Calculated properties

AuCo$_2$Sc$_5$ [No. 69] by r²SCAN -> a-axis length 9.682 angstrom, b-axis lattice constant 9.696 angstrom, c 12.89 angstrom
In$_5$Pt [No. 140], (110) surface plane, 3.5 Å slab by HISS -> work function Φ 4.04 eV
AgBaSi [No. 194] by LDA -> average DOS within approximately ±0.2 eV of the Fermi level 0.830 states/eV per atom
MnSbTe [No. 156], 2D slab, 2-layer stack by r²SCAN+rVV10 (remark: doubtful) -> work function Φ 5.02 eV
Sc3TiN4 [Cmmm], neutral Ti vacancy, 32-atom cell, from the pure elements by HSE06 (remark: doubtful: it includes the strain energy of another functional's geometry) -> energy of formation 5.34 eV
ordered In$_{0.75}$Ga$_{0.25}$ [No. 221] by r²SCAN -> a-axis length 4.591 angstrom, density 7.105 g/cm3, average nearest-neighbor distance ⟨d$_{NN}$⟩ 3.247 angstrom, mean separation ⟨d⟩ between indium and its 12 closest neighbors 3.247 angstrom
tungstenite (tungsten disulphide) [No. 194], 2D slab, 4-layer stack by HSE06@PBE -> ionization energy 5.32 eV; vs measured: WS2 (R3m): ionisation energy = 5.74 eV (film, 1 layer)
Cl$_6$Mg$_2$Mn, substitutional sulfur on the chlorine site (next to 1 Mg and 2 Mn) in a sheet, 1 of 18 replaced by HSE06 -> ionization energy 7.03 eV
barium silicide [No. 191], (10$\bar{1}$1) surface plane, 11.6 Å slab by HSE06 (remark: doubtful) -> average DOS within approximately ±0.2 eV of the Fermi level 0.346 states/eV per atom
Al$_2$GaRu$_3$ [No. 65], (010) surface plane, 12.6 Å slab by SevenNet-0 (machine-learned potential) -> surface energy per unit area 2.41 J m⁻²
Al$_2$C$_4$Ta$_5$Ti [No. 164], neutral tantalum on the aluminum site, periodic cell with 48 atoms by PBEsol -> average DOS within approximately ±0.4 eV of the Fermi level 0.296 states/eV per atom
Mg$_2$Ni$_2$Sc$_3$, thin (110)-oriented layer, ~11 Å thick, indexed on the ordered crystal's axes by r²SCAN -> net magnetization 0.12 μ_B/atom
Cd$_4$SSe$_2$Te [No. 8] by HSE06@PBE -> calculated band gap 1.06 eV
Ga$_2$TiZr$_2$ [No. 127], (100) surface plane, 10.5 Å slab by PBEsol -> work function Φ 3.79 eV
HfSe$_6$Te$_2$Zr$_3$ [No. 156], substitutional chlorine on the selenium site (site 2 of 6), 1 of 24 replaced by rVV10 -> average DOS within approximately ±0.4 eV of the Fermi level 0.269 states/eV per atom
AlFe$_2$Pt$_3$ [No. 65] by PBEsol -> enthalpy of formation -0.47 eV atom⁻¹
AlAs$_4$Ga$_7$P$_4$ [No. 160], neutral arsenic on the phosphorus site (site 2 of 4), periodic cell with 48 atoms by r²SCAN -> mean outward relaxation of the nearest neighbours around the defect 0.062 angstrom, maximum host-atom displacement Δr$_{max}$ 0.067 angstrom
Ca2MgO3 [P-3m1], P substituting for O (next to 3 Ca and 3 Mg), 1 in 12 by DD-r²SCANH -> calculated E$_{LUMO}$ − E$_{HOMO}$ 2.526 eV, M$_{tot}$ per cell 1 μB, largest atomic spin magnetic moment 0.341 μB
Hf$_2$RhV$_3$ [No. 166], neutral hafnium on the vanadium site, periodic cell with 24 atoms by HSE06 -> average DOS within approximately ±0.4 eV of the Fermi level 0.523 states/eV per atom
ZrTe2 [R-3m] by HSE06+D3(BJ) -> calculated band gap 0.00 eV
O$_4$RhTa [No. 13], (001) surface plane, 10.2 Å slab by HSE12s -> conduction band minimum below the vacuum level 4.96 eV
Cu$_4$NaO$_{12}$Te$_2$Tl$_3$ [No. 12], substitutional zinc on the thallium site (site 2 of 2), 1 of 6 replaced by HSE06 (remark: not the ground state) -> calculated maximum bandgap in the neighbourhood of the Fermi energy 2.558 eV, calculated E$_{LUMO}$ − E$_{HOMO}$ 0.055 eV, M$_{tot}$ per cell 7 μB, largest atomic spin magnetic moment 0.732 μB
iridium [No. 194], (0001) surface plane, 6.6 Å slab by HISS -> average DOS within approximately ±0.2 eV of the Fermi level 0.971 states/eV per atom
MoOCl3 [C2] by rVV10 -> largest atomic spin magnetic moment 0.457 μB
Al$_3$As$_4$Ga$_4$Sb$_3$ [No. 1], substitutional carbon on the arsenic site (site 3 of 4), 1 of 8 replaced by r²SCAN (remark: doubtful) -> substitution energy E$_{sub}$ 2.64 eV
KNaPdS$_2$ [No. 36], (010) surface plane, 16.5 Å slab by PBEsol -> surface energy per unit area 0.53 J m⁻²
HLi$_3$O$_4$Te [No. 11], substitutional copper on the lithium site (site 1 of 2), 1 of 12 replaced by r²SCAN+D3(BJ) -> a-axis length 5.414 angstrom, b-axis lattice constant 6.302 angstrom, c 6.486 angstrom, avg. dopant–NN distance (4 neighbors) 2.103 angstrom, change in average atomic volume 0.182 %
Ca$_2$IrZn$_6$ [No. 164], (0001) surface plane, 6.0 Å slab by vdW-DF-C09 (remark: doubtful: it includes the strain energy of another functional's geometry) -> surface energy per unit area 1.41 J m⁻²
C$_5$Ta$_2$WZr$_2$ [No. 12], (100) surface plane, 4.6 Å slab by PBEsol -> average DOS within approximately ±0.2 eV of the Fermi level 0.616 states/eV per atom
Au$_3$In$_5$Sn, thin (010)-oriented layer, approx. thickness: 14 Å, orientation: {110} (parent cubic basis), substitution: Al for outermost In by PBEsol -> average nearest-neighbor distance ⟨d$_{NN}$⟩ 2.699 angstrom, out-of-plane distance between the outermost atoms 11.10 angstrom, distance from a substituent to the closest unsubstituted atom of the slab 2.552 angstrom
Au$_2$NbTaZr [No. 63] by r²SCAN+SOC (remark: doubtful: it includes the strain energy of another functional's geometry) -> formation energy referenced to the I4/mmm phases of Nb$_2$TaAu$_2$ and Zr$_2$TaAu$_2$ -6.733 meV/atom
AlCo$_3$Mn$_2$ [No. 65] by PET-OMat-S (machine-learned potential) -> V/N 11.5 Å³ per atom